Calculated properties

We ran DFT (LDA) on MoReTe4 (P-6m2, #187) (external pressure of 3 GPa) and found that its calculated band gap is 0.00 eV. We ran GLLB-SC on ordered MoS0.5Te1.5 (P3m1, #156) ((0001) biaxial strain, ε = +1%) and found that its calculated band gap is 0.21 eV. We ran PBE0@PBE on GeSi5 (Cm, #8) ((001) biaxial strain, ε = -1.2%) and found that its calculated band gap is 1.49 eV. We ran HSEsol on ordered Sc0.75Al0.25N (Cmmm, #65) ((001) biaxial strain, ε = +1.6%) and found that its calculated band gap is 1.26 eV. When Sr2PtTeO6 (I4/m, #87) is calculated with DFT-PBE (remark: doubtful: the gap is so narrow that the bands may be crossed or inverted), the calculated band gap is 0.14 eV. When Ni (Fm-3m) is measured, the band gap is 0 eV (a metal, no gap). When hexagonal close-packed Ni (spins antiparallel between neighbouring (11-20) planes) is calculated with revTPSS, the calculated band gap is 0.00 eV. We ran HSEsol on Y2ScInN4 (R3m) and found that its calculated band gap is 1.77 eV. When In2AlP3 (P3m1, #156) (uniaxially strained by -1.6% along [0001]) is calculated with WC, the calculated band gap is 1.05 eV. We ran DFT-HSE06 on ordered SnS0.5Se1.5 (P3m1, #156) (external pressure of 4.5 GPa) (remark: doubtful: the k-points may have missed a band edge, or a crossing of bands) and found that its calculated band gap is 0.83 eV. When K2Sr3La2O7 (Immm) (+2.4% uniaxial strain along [100]) is calculated with DFT-PBEsol, the calculated band gap is 2.28 eV. When KRbInNaCl6 (F-43m, #216) is calculated with r2SCANh, the calculated band gap is 4.61 eV. When AlSc3O6 (R3, #146) (uniaxially strained by +1.5% along [0001]) is calculated with BLYP, the calculated band gap is 4.33 eV. Experiment gives unstrained SrTiO3 (cubic perovskite, Pm-3m) a band gap of 3.2 eV. When SrTiO3 (P4mm, #99) (lattice fixed to that of BaTiO3) is calculated with HSEsol, the calculated band gap is 3.28 eV. Experiment gives unstrained Mo2N (phase not stated) a band gap of 0 eV (a metal, no gap). When β-Mo2N ((001) biaxial strain, ε = -2.4%) is calculated with DFT-PBEsol, the calculated band gap is 0.00 eV. When Ge5Si7 (Cm, #8) ((001) biaxial strain, ε = -1%) is calculated with GLLB-SC, the calculated band gap is 0.79 eV. When ordered Hf0.25Zr0.75O2 (C2/c, #15) is calculated with DFT-PBEsol, the calculated band gap is 4.08 eV.